Calculated properties

formula, symmetry, case, method, remark, mean atomic volume [Å³ per atom], experiment
LiAlSi, F-43m, at 7.5 GPa, SevenNet-l3i5 (machine-learned potential), -, 15.8, LiAlSi (F-43m) at ambient pressure: volume = 17.38 Å³/atom (diffraction)
ZnTe, -, +0.8% biaxial strain in the (001) plane, revPBE, -, 30.7, unstrained ZnTe (F-43m): volume = 28.22 Å³/atom (diffraction)
orthorhombic SbAl, Pmmn, -, DFT-PBE, doubtful: it relaxed to a cell whose proportions differ from the given one's by over 8%, 25.8, SbAl (F-43m): volume = 28.86 Å³/atom (diffraction)
HfSiC2, P3m1, -, SevenNet-0 (machine-learned potential), -, 12.9, -
YScB4, Pmmm, -, PET-OMAD-S (machine-learned potential), -, 10.9, -
AlB2-type YB2, P6/mmm, -, rSCAN, -, 12.1, volume = 12.12 Å³/atom (diffraction)
layered NbLiO2, -, -, PET-MAD-S 1.6 (machine-learned potential), -, 9.6, volume = 9.66 Å³/atom (diffraction)
B3 ZnO, -, -, DFT-PBE, -, 12.3, "ZnO (P63mc): volume = 11.90 Å³/atom (293 K, diffraction)"
hcp Cd, P6_3/mmc, -1.5% biaxial strain in the (10-10) plane, RPBE+D3, -, 23.2, unstrained Cd (P63/mmc): volume = 21.59 Å³/atom (diffraction)
α-quartz SiO2, P3_121, at 4 GPa, PET-OMAD-S (machine-learned potential), -, 11.7, SiO2 (P3121) at ambient pressure: volume = 12.62 Å³/atom (diffraction)
trigonal MoHfCP, P3m1, -, PET-OMAD-S (machine-learned potential), -, 13.4, -
Ga-I, -, at 5 GPa, DFT-PBE, -, 18.9, Ga (Cmce) at ambient pressure: volume = 19.47 Å³/atom (diffraction)
InTe-II, -, -, PBEsol+D3, -, 28.5, volume = 29.22 Å³/atom (diffraction)
B3N2As, I-4m2, -1% uniaxial strain along [100], GFN1-xTB (tight binding), -, 8.2, -
CsCl-type PdMg, -, -1% biaxial strain in the (001) plane, MS2, -, 15.8, unstrained PdMg (Pm-3m): volume = 15.19 Å³/atom (diffraction)
tetragonal Al2GaN2As, I-4m2, -, PET-MAD-S 1.6 (machine-learned potential), -, 14.0, -